Calculated properties

SrLaNi2N2 in P-4m2
functional: PET-OMat-S (machine-learned potential)
V/N: 16.8 A^3/atom

Ta10VMo in I4/mmm
functional: HSE
V/N: 17.5 A^3/atom

TiCoSi in P4/nmm
functional: r²SCAN
V/N: 13.1 A^3/atom

ordered Cd0.5Zn0.5S0.75Te0.25 in R3m, (0001) plane strained biaxially by -3%
functional: r²SCAN
V/N: 23.5 A^3/atom

akimotoite (magnesium metasilicate), [0001] axis strained uniaxially by +4.5%
functional: PET-OMAD-S (machine-learned potential)
V/N: 9.2 A^3/atom
experiment: unstrained MgSiO3 (R-3): volume = 8.75 Å³/atom (diffraction)

Sc2S2Se in Immm, [001] axis strained uniaxially by +2%
functional: GGA-PBEsol
V/N: 22.2 A^3/atom

ScTlSSe in P-6m2
functional: optB88-vdW
V/N: 24.8 A^3/atom

B8 barium monoxide, (10-10) plane strained biaxially by -1%
functional: vdW-DF2
V/N: 21.9 A^3/atom

K4HClBr2 in P2/m, +0.75% biaxial strain in the (001) plane
functional: GGA-PBEsol
V/N: 31.4 A^3/atom

L12 TiPd3, (001) plane strained biaxially by -1%
functional: r²SCAN
V/N: 14.6 A^3/atom
experiment: unstrained TiPd3 (Pm-3m): volume = 13.94 Å³/atom (diffraction)

ordered TiS0.5Se0.5Te in P3m1
functional: r2SCAN+rVV10
V/N: 24.3 A^3/atom

ZrNbAlC in P63mc
functional: GGA-PBEsol
V/N: 15.5 A^3/atom